Simulation summary

With MACE-MPA-0 (machine-learned potential), we obtain for rhombohedral GaO$_{6}$Sc$_{3}$ [#146] a volume per atom of 11.5 Å^3/atom.

Calculations on monoclinic As$_{2}$Ga$_{3}$InP$_{2}$(010) [#8] (8.0 Å film) with HSE06@PBE yield an IP of 5.51 eV.

With RPBE, we obtain for a Ge-on-B substitution in a sheet of AlBN$_{2}$ (1 in 8) (remark: doubtful: it includes the strain energy of another functional's geometry) a substitution energy E$_{sub}$ of 3.23 eV.

Calculations on a neutral O vacancy (next to 2 Hf and 1 Sn) in HfSnO4 [Cmmm] (24-atom cell) with DFT (PBEsol) yield an average nearest-neighbor outward relaxation at the defect site of -0.118 angstrom and a greatest distance moved by any host atom of 0.657 angstrom.

Calculations on IrNiSi2 [Pmc21] with PET-OMat-S (machine-learned potential) yield an isotropic shear modulus μ (Hill approximation) of 81.88 GPa and a modulus of elasticity (Hill average) of 214.1 GPa.

Calculations on trigonal AlIn$_{3}$P$_{4}$(11$\bar{2}$0) [#156] (6.1 Å film) with PBEsol+D3 yield a calculated energy band gap of 1.19 eV. When AlIn3P4 (alloy, P63mc) is measured, the band gap is 2.05 eV (nanostructure, 300 K, cathodoluminescence).

With r2SCAN meta-GGA, we obtain for an As-on-Si substitution in cubic Co$_{3}$NiSi$_{8}$ [#221] (1 in 16) a substitution energy E$_{sub}$ of 0.83 eV.

Calculations on trigonal As$_{3}$GaIn$_{2}$(11$\bar{2}$0) [#156] (6.3 Å film) with PBE+D3(BJ) (remark: doubtful: it includes the strain energy of another functional's geometry) yield a surface energy γ of 0.69 J m⁻².